First-principles data

[r2SCAN with spin-orbit coupling] LiCuIn2Te4 in I-4: uniaxial spin fraction at the CB edge (r2SCAN) = 50 %, overall weight of one spin axis in the CB-edge spin texture with the r2SCAN meta-GGA = 50 %, ΔE_valley (VBM, r2SCAN) = 0.000 meV
[r2SCAN] Nd5Ni2Bi in I4/mcm, (102) surface: electron work function = 3.1 eV
[r2SCAN] Ag16Zn8TiSi7Se32 in I-4, (121) surface: specific surface energy = 0.4 J m-2
[r2SCAN+U+rVV10] Cs2MnCl5 in P4/mmm: shear modulus μ = 9 GPa, modulus of elasticity in tension = 22 GPa
[r2SCAN] Cu2CaSiSe2S2 in C2: E_form = -0.9 eV atom⁻¹
[a hybrid's calculation of manganese's light (HSE06 ΔSCF on r2SCAN+U's structure, scaled to measurement)] Sr3WO6 in P21/c: emission energy Eem of Mn²⁺ = 2.049 eV
[r2SCAN] Al35NiAs36 in P-3m1: shear modulus μ = 44 GPa, modulus of elasticity in tension = 115 GPa
[r2SCAN] CuNi4La2Ge3 in P-4m2: volume = 17 Å3/atom
[optB86b-vdW] LiCuAl2Te4 in I-42m: net magnetization = 0.0 Bohr magnetons per atom
[r2SCAN+U ΔSCF, scaled to measurement] rock-salt CaS: estimated lowest 4f→5d absorption energy of Ce³⁺ = 2.60 eV
[r2SCAN+rVV10] Pr12Si5Se28 in P1 (remark: 4f moments left out): net magnetization = 0.0 Bohr magnetons per atom
[HSE06] AgBaTeF in P4/nmm: computed smallest direct gap = 2.51 eV
[r2SCAN] Ag2RbSbS4 in P3221: shear modulus μ = 14 GPa, modulus of elasticity in tension = 38 GPa
[r2SCAN+rVV10] ZnSmPO in R-3m: E_form = -2.1 eV atom⁻¹
[r2SCAN] PdBi3Ge6O18 in P1: K0 = 44 GPa
[rev-vdW-DF2] ZnAuCs2 in R3m: ρ_calc = 4.76 g/cm³, energy above the lowest-energy combination of other phases = 23 meV/atom, density of states at the Fermi level = 0.61 per eV per atom
[r2SCAN] GaZrHf2N in Cmcm, He_i (remark: in a cell of 20 atoms): binding energy (BE) of one additional He atom = -2.92 eV, partial atomic volume of a single added He atom = 4.5 Å^3
[r2SCAN] GaThGe in I41md, no spin: E_form = -0.6 eV atom⁻¹
[r2SCAN] SnMg5Y6(150) surface in Cmmm: electron work function = 3.3 eV
[r2SCAN] Cu2SnS3 in Cc, (010) surface: specific surface energy = 0.4 J m-2
[r2SCAN] PtLaCa in Pnma: K0 = 50 GPa
[r2SCAN] Ir3Si2 in Pnma: ρ_calc = 14.29 g/cm³, energy above the lowest-energy combination of other phases = 273 meV/atom, cohesive energy per atom = 6.55 eV atom⁻¹, density of states at the Fermi level = 0.52 per eV per atom; vs observed: Ir3Si2 (hexagonal, P63/mmc): density = 15.22 g/cm³
[r2SCAN] L12 ZrPt3 in Pm-3m: ρ_calc = 17.27 g/cm³, energy above the lowest-energy combination of other phases = 14 meV/atom, cohesive energy per atom = 6.79 eV atom⁻¹, density of states at the Fermi level = 0.11 per eV per atom
[r2SCAN] MnGa2S4 in I-4: net magnetization = 0.0 Bohr magnetons per atom